Computed values

MS2 gives Ge2NiPd [Pmn21] a density of states within about 0.2 eV of the Fermi level of 0.254 states/eV per atom.
DFT (PBEsol) predicts that Ni4Si3Ge [Pm] (-3.6% biaxial strain in the (010) plane, other dimensions held) has a density of states within about 0.2 eV of the Fermi level of 0.230 states/eV per atom and a mean in-plane stress, positive in tension of -15.20 GPa.
HSE06+D3(BJ)-ATM gives MgP2TiSe6 [C2] (remark: not the ground state) a net magnetic moment of 0.20 μB per atom.
PW91 gives Al2CoMn [P4/mmm] a net magnetic moment of 0.55 μB per atom.
PET-OMAD-S (machine-learned potential) predicts that NiPtAg2Cu4 [P4/mmm] (-1.2% biaxial strain in the (001) plane) has an energy relative to the unstrained cell of 0.864 meV/atom and a mean in-plane stress, positive in tension of -0.804 GPa.
DFT (PBE) predicts that AgCoZr2 [Amm2] (biaxially strained by -1.5% in the (010) plane) has a volume of 18.5 Å³ per atom.
r2SCAN meta-GGA gives NiSiV [F-43m] (remark: doubtful: it includes the strain energy of another functional's geometry) a formation energy of -0.37 eV per atom.
CHGNet 0.3.0 (machine-learned potential) predicts that BaO3Ti [Pm] (biaxially strained by +1.5% in the (001) plane) has a volume of 13.6 Å³ per atom. Measurements on unstrained BaO3Ti (R3m) find a volume of 12.83 Å³/atom (diffraction).